First-principles data

PBE gives monoclinic O4TiZr(010) in Pc (9.9-Å-thick slab) a valence band maximum below the vacuum level of 7.56 eV.
Experimentally, Ga2Te5 (I4/m) has a = 7.913, c = 6.848 Å (tetragonal) and a density of 5.85 g/cm³ (tetragonal, single crystal, directly measured density). PBEsol predicts that tetragonal Ga2Te5 in I4/m has a lattice constant a of 7.870 Å, a c-axis lattice parameter of 6.811 Å, a density of 6.120 g/cm3, a nearest-neighbor distance averaged over all atoms of 2.703 Å and a Ga–neighbour distance averaged over the 4 closest atoms of 2.652 Å.
PBEsol predicts that orthorhombic CGe3Pb2SiSn in Amm2 has a formation energy of 0.50 eV atom⁻¹.
PBE+D3(BJ) predicts that a nanosheet of trigonal AsBrZr in P3m1 (thickness 1 layer) has a calculated E_gap of 1.66 eV.
PBE gives CsCl-type AlRu(110) (4.2-Å-thick slab) an electronic density of states near the Fermi level (within about 0.2 eV) of 1.502 states/eV per atom.
optB86b-vdW gives a nanosheet of BN a valence band maximum below the vacuum level of 5.93 eV.
r2SCAN predicts that tetragonal Si2Th3(101) in P4/mbm (5.4-Å-thick slab) has an electronic density of states near the Fermi level (within about 0.2 eV) of 1.095 states/eV per atom.
PBEsol gives tetragonal AsFeNa(100) in P4/nmm (7.7-Å-thick slab) (remark: doubtful) an E_surf of 1.18 J/m^2.
PBEsol predicts that monoclinic Ge3Pd4Si in Pm has a Si–neighbour distance averaged over the 8 closest atoms of 2.605 Å and a Ge–neighbour distance averaged over the 8 closest atoms of 2.646 Å.
LDA+SOC gives rhombohedral AlAs2AuLi2 in R3m an electronic density of states near the Fermi level (within about 0.4 eV) of 0.136 states/eV per atom.
PBEsol gives orthorhombic Ge4TiV(110) in F222 (8.5-Å-thick slab) a WF of 4.10 eV.
rVV10 predicts that Sn3Ge in P-4m2 has an electronic density of states near the Fermi level (within about 0.4 eV) of 0.151 states/eV per atom and an enthalpy of mixing ΔH_mix with respect to pure Fd-3m germanium and Fd-3m tin of 31.02 meV atom⁻¹.
rev-vdW-DF2 predicts that monoclinic Ge3Se4Sn in P21/m has a lattice constant a of 8.384 Å, a unit-cell edge length b of 4.030 Å, a c-axis lattice parameter of 12.13 Å, a density of 5.505 g/cm3, a nearest-neighbor distance averaged over all atoms of 2.668 Å and a conventional-cell β of 106.2 deg.
HSEsol gives marcasite-type RuSb2(100) in Pnnm (6.0-Å-thick slab) (remark: doubtful: the step to a band edge, which was taken from another method's bands, may not hold here) a WF of 4.75 eV.
In experiments on OZn (P63mc), the volume is 11.90 Å³/atom (298 K, diffraction). AM05 predicts that zinc blende OZn has a volume of 11.9 Å3/atom.
PBE gives the neutral tellurium vacancy (site 2 of 3) in a sheet of Bi4SeTe5 (20 atoms per supercell) (remark: doubtful) a valence band maximum below the vacuum level of 4.83 eV.